r²SCAN run on tetragonal AgZnInTe₃ (space group I-42d, No. 122) finished: computed smallest direct gap = 0.80 eV
r2SCAN+rVV10 run on K3As (space group P63cm) finished: computed smallest direct gap = 0.59 eV
HSE run on monoclinic Ge₅Te₆ (space group C2/c, No. 15) finished: computed smallest direct gap = 0.75 eV, computed band-gap energy (incl. SOC) = 0.48 eV
HSE run on rhombohedral CsErSe₂ (space group R-3m, No. 166) (remark: 4f levels left out) finished: computed smallest direct gap = 3.37 eV, computed band-gap energy (incl. SOC) = 2.42 eV
HSEsol run on monoclinic InGa₂AlO₆ (space group C2/c, No. 15) finished: computed smallest direct gap = 3.99 eV, density ρ = 5.82 g/cm³, decomposition energy ΔEd (compound minus competing phases) = 42 meV per atom
HSE run on tetragonal TlAlF₄ (space group P4/mmm, No. 123) finished: computed smallest direct gap = 5.51 eV
r2SCAN+rVV10 run on tetragonal ZnCN₂ (space group I-42d, No. 122) finished: computed smallest direct gap = 4.21 eV
r2SCANh run on wurtzite-stannite Cu₂CdGeS₄ finished: computed smallest direct gap = 1.55 eV, computed band-gap energy (incl. SOC) = 1.55 eV, density ρ = 4.62 g/cm³, decomposition energy ΔEd (compound minus competing phases) = -16 meV per atom [lab value: band gap 2.05 eV (orthorhombic wurtzite-like, quoted from earlier experiment), density 4.6 g/cm³ (orthorhombic, calculated from X-ray cell)]
r²SCAN run on Ba2Si (space group Pnma) finished: computed smallest direct gap = 0.16 eV
r2SCANh run on orthorhombic Cu₂HgSiTe₂Se₂ (space group Fmm2, No. 42) finished: computed smallest direct gap = 0.83 eV, density ρ = 6.34 g/cm³, decomposition energy ΔEd (compound minus competing phases) = 29 meV per atom
r2SCAN+U run on orthorhombic Ra₄MnTiO₈ (space group Cmmm, No. 65) finished: computed smallest direct gap = 1.54 eV
HSE run on tetragonal Ag₂HgSnTe₄ (space group I-42m, No. 121) finished: computed smallest direct gap = 0.27 eV
HSE run on monoclinic As₂S₅ (space group P2₁/c, No. 14) finished: computed smallest direct gap = 2.73 eV, computed band-gap energy (incl. SOC) = 2.68 eV [lab value: As2S5 (amorphous): optical gap 2.2 eV (optical absorption edge)]
HSE run on tetragonal Tl₂MgSnS₄ (space group I-42m, No. 121) finished: computed smallest direct gap = 1.45 eV, computed band-gap energy (incl. SOC) = 1.24 eV
HSE run on orthorhombic NOBr (space group Pnma, No. 62) finished: computed smallest direct gap = 2.49 eV
HSE run on monoclinic YZrO₃ (space group C2, No. 5) finished: computed smallest direct gap = 1.24 eV
HSE run on BiInTe (space group P21/m) finished: computed smallest direct gap = 1.05 eV, density ρ = 7.01 g/cm³, decomposition energy ΔEd (compound minus competing phases) = 13 meV per atom
HSE run on orthorhombic Zn₃Ti₂O₇ (space group Cmc2₁, No. 36) finished: computed smallest direct gap = 4.37 eV, density ρ = 5.49 g/cm³, decomposition energy ΔEd (compound minus competing phases) = 86 meV per atom
HSE run on beta-HfB₂O₅ finished: computed smallest direct gap = 6.42 eV
HSE run on orthorhombic PbAl₂S₄ (space group Cccm, No. 66) finished: computed smallest direct gap = 3.49 eV
HSE run on orthorhombic PbUO₄ (space group Pbcm, No. 57) finished: computed smallest direct gap = 3.17 eV
HSE run on trigonal Sc₂In₄O₉ (space group P-3c1, No. 165) finished: computed smallest direct gap = 4.19 eV, computed band-gap energy (incl. SOC) = 4.06 eV
HSE run on tetragonal CuCd₂GaTe₄ (space group I-4, No. 82) finished: computed smallest direct gap = 1.32 eV
r²SCAN run on orthorhombic Ba₂Lu₂O₅ (space group Ima2, No. 46) finished: computed smallest direct gap = 2.61 eV